Computed values

Sb13PSe14Te7 (space group R3) / TM / calculated widest gap near the Fermi level 0.344 eV / calculated gap between filled and empty levels 0.344 eV
CsPbBiCl6 (space group P312), neutral Cl interstitial, 27-atom cell / r²SCAN / calculated widest gap near the Fermi level 3.157 eV / calculated gap between filled and empty levels 0.407 eV
K5AgO2Cl2 (space group Cmmm) / HSE06 / calculated widest gap near the Fermi level 3.179 eV / calculated gap between filled and empty levels 3.179 eV
GeS, ultrathin sheet / PBEsol / calculated widest gap near the Fermi level 2.471 eV / calculated gap between filled and empty levels 2.471 eV
Mn2SnF6 (space group P-31m) / PBEsol / calculated widest gap near the Fermi level 1.941 eV / calculated gap between filled and empty levels 1.941 eV
GeTe, neutral Ge-site vacancy in a sheet, supercell size: 36 atoms / HSE06 / calculated widest gap near the Fermi level 0.867 eV / calculated gap between filled and empty levels 0.000 eV
HfAt4 (space group P-1) / PBEsol / calculated widest gap near the Fermi level 1.589 eV / calculated gap between filled and empty levels 1.589 eV
LiNbO3-type ZnPbO3 (space group R3c) / HSE06 / calculated widest gap near the Fermi level 1.118 eV / calculated gap between filled and empty levels 1.118 eV
Mg3HgS4 (space group Cmmm), N substituting for S (next to 2 Hg and 4 Mg), 1 in 16 / PBEsol / calculated widest gap near the Fermi level 1.007 eV / calculated gap between filled and empty levels 0.000 eV
rock-salt GaN (space group Fm-3m), Nb substitutional on Ga, on 1 of 27 sublattice sites / PBEsol0 (remark: doubtful: the moment doesn't fit the electron count, so bands are partly filled on this k-mesh) / calculated widest gap near the Fermi level 2.079 eV / calculated gap between filled and empty levels 0.000 eV / net spin moment of the cell 1.25 μB / largest spin moment on one atom 0.693 μB; vs expt.: undoped GaN (2H, P63mc): band gap 3.39 eV (direct)
Al2PSb (space group I-42d), Se substituting for Sb, 1 in 10 / PBEsol / calculated widest gap near the Fermi level 1.094 eV / calculated gap between filled and empty levels 0.000 eV
orthorhombic AgAlO2 / HSE06 / calculated widest gap near the Fermi level 2.386 eV / calculated gap between filled and empty levels 2.386 eV; vs expt.: band gap 2.83 eV
RaCuB2O5 (space group C2), Fe substitutional on Cu, on 1 of 6 sublattice sites / PBEsol (remark: doubtful) / calculated widest gap near the Fermi level 0.852 eV
Ba3Sc2WO9 (space group P-3m1), neutral Ba vacancy (site 1 of 2), 30-atom cell / DSH (remark: doubtful: the moment doesn't fit the electron count, so bands are partly filled on this k-mesh) / calculated widest gap near the Fermi level 1.734 eV / calculated gap between filled and empty levels 0.000 eV / net spin moment of the cell 1.5 μB / largest spin moment on one atom 0.595 μB
SrAsH (space group P2_1/m), Si substitutional on As, on 1 of 16 sublattice sites / vdW-DF-cx / calculated widest gap near the Fermi level 0.349 eV / calculated gap between filled and empty levels 0.000 eV
Ba2TiOF6 (space group Cc) / PBEsol / calculated widest gap near the Fermi level 3.975 eV / calculated gap between filled and empty levels 3.975 eV
In5GaSb6 (space group P2) / HSE06 / calculated widest gap near the Fermi level 0.288 eV / calculated gap between filled and empty levels 0.288 eV
BaSi2TeO8 (space group C2/m) / HSE06 / calculated widest gap near the Fermi level 4.623 eV / calculated gap between filled and empty levels 4.623 eV
AgSeF5 (space group Cc), Cl substituting for F (site 5 of 5), 1 in 20 / r2SCAN0 / calculated widest gap near the Fermi level 4.877 eV / calculated gap between filled and empty levels 4.877 eV
IrN2 (space group P2_1/c), Nb substitutional on Ir, dopant: Nb, 4.17% / HSE06 / calculated widest gap near the Fermi level 1.042 eV / calculated gap between filled and empty levels 1.042 eV
half-Heusler ScNiBi, Te substitutional on Bi, on 1 of 8 sublattice sites / HSE06 / calculated widest gap near the Fermi level 0.251 eV / calculated gap between filled and empty levels 0.000 eV
InGaAlAs3 (space group C2) / PBEsol / calculated widest gap near the Fermi level 0.520 eV / calculated gap between filled and empty levels 0.520 eV
CsNbCl6 (space group R-3m), Ti substitutional on Nb, on 1 of 4 sublattice sites / r2SCAN+rVV10 / calculated widest gap near the Fermi level 2.077 eV / calculated gap between filled and empty levels 0.000 eV
ErH2O2Cl (space group P2_1/m) / PBEsol / calculated widest gap near the Fermi level 0.662 eV / calculated gap between filled and empty levels 0.662 eV